DFT results

Sr2HfTiO6 (P4/mmm), -1.5% uniaxial strain along [100] by DFT-PBEsol -> unit-cell edge length c 4.029 Å, crystallographic density D_x 6.510 g/cm3, nearest-neighbor distance averaged over all atoms 2.125 Å, shortest Hf–neighbor distance in the first coordination shell 2.014 Å, maximum distance from Hf to its first-shell neighbors 2.038 Å, mean ε_trans 0.399 %
Co6TiSiGe5 (P6mm, hexagonal), at 15 GPa by LDA (VWN) -> density of states within about 0.4 eV of the Fermi energy 0.710 states/eV per atom, largest on-site spin moment 0.000 Bohr magnetons
CdZn2Se3 (P3m1, trigonal) by Stillinger-Weber (force field) -> C44 24.19 GPa, ν (Hill average) 0.293, speed of sound (longitudinal, polycrystalline) 4.313 km/s, S-wave velocity of the polycrystalline material 2.332 km/s, Debye temperature derived from elastic moduli 267.5 K
IrPtAl2 (P4/mmm, tetragonal) by DFT-PBE -> minimum optical phonon frequency ω_min at the Γ point (imaginary modes negative) 54.67 cm-1
VSnS3Se (P3m1) by PBE+D3(BJ) -> enthalpy of formation -0.61 eV atom⁻¹
Ta2VN3 (P-6, hexagonal), -2.25% biaxial strain in the (0001) plane by DFT (LDA) (remark: doubtful) -> density of states within about 0.2 eV of the Fermi energy 0.179 states/eV per atom
LaTaP2F2 (R-3m) by DFT-PBE (remark: doubtful) -> density of states within about 0.2 eV of the Fermi energy 0.059 states/eV per atom
Bi-II by DFT-PBE -> volume 34.7 Å^3/atom; vs experimental value: Bi (R-3m): volume = 34.99 Å³/atom (4 K, diffraction)
grattarolaite (Fe3PO7), -0.75% biaxial strain in the (0001) plane by DFT-PBE (remark: not the ground state) -> total magnetic moment per atom 1.36 μB per atom
CoCuAl3 (I4mm, tetragonal), -2% biaxial strain in the (001) plane by DFT-PBE (remark: doubtful) -> strain energy per atom 4.269 meV atom⁻¹
InAl4Sb5 (Cm), on the lattice of InGa4Sb5 by DFT-PBEsol -> nearest-neighbor distance averaged over all atoms 2.660 Å, mean distance between the aluminum site and the 4 closest atoms 2.654 Å
Al2O3 (R3m) by SevenNet-l3i5+D3(BJ) (machine-learned potential) (remark: without LO-TO splitting) -> highest optical phonon frequency at Γ 834 cm-1; vs experimental value: Al2O3 (corundum, R-3c): highest zone-centre phonon = 751 cm⁻¹ (ceramic, Raman backscattering)
CoRu3Si8 (R-3m) by DFT (LDA) -> density of states within about 0.4 eV of the Fermi energy 0.426 states/eV per atom
Ag3Sn (Pm-3m, cubic) by SevenNet-l3i5 (machine-learned potential) -> modulus of rigidity (Hill average) 10.09 GPa, Young's modulus (Voigt–Reuss–Hill average) 28.95 GPa, C11 89.59 GPa, C12 65.71 GPa, C44 9.02 GPa, ν (Hill average) 0.434; vs experimental value: Ag3Sn (Pmmn): Young's modulus = 75 GPa (nanoindentation)
CoNi3Si4 (Pm, monoclinic), +3% biaxial strain in the (010) plane by optB88-vdW -> density of states within about 0.2 eV of the Fermi energy 0.306 states/eV per atom
ZnS (P63/mmc, hexagonal) by DFT (LDA) (remark: doubtful: it includes the strain energy of another functional's geometry) -> enthalpy of formation -0.59 eV atom⁻¹; vs experimental value: ZnS (phase not stated): formation enthalpy = -206 kJ/mol (298 K)
Ti2HfCN2 (Imm2), -0.5% uniaxial strain along [100] by PET-MAD-S 1.6 (machine-learned potential) -> strain energy per atom 0.342 meV atom⁻¹, stress along the uniaxial loading direction (positive for tension) -1.989 GPa
NbW3Te8 (Pmm2, orthorhombic) by rev-vdW-DF2 -> density of states within about 0.4 eV of the Fermi energy 0.392 states/eV per atom
Ba2SnZrO6 (P4/mmm, tetragonal) by DFT-PBEsol -> bulk modulus K 157 GPa
Se3Cl2 (P21/c) by DFT (LDA) (remark: doubtful) -> electron effective mass m* 1.02 m0
Ag4Cu3In3 (Amm2), at 20 GPa by DFT-PBEsol -> maximum distance from In to its first-shell neighbors 2.837 Å, (V − V_0)/V_0 -14.52 %
BiGaO3 (R3c) by DFT-PBEsol -> volume 12.0 Å^3/atom
BeZnSeTe (Pmm2, orthorhombic), +2.4% biaxial strain in the (100) plane by PBE+D3(BJ) (remark: doubtful) -> average ε_∞ 7.045
Mn5C2 (C2/c), -1.5% biaxial strain in the (001) plane by DFT-PBEsol -> volume 8.6 Å^3/atom; vs experimental value: unstrained Mn5C2 (C2/c): volume = 9.66 Å³/atom (298 K, diffraction)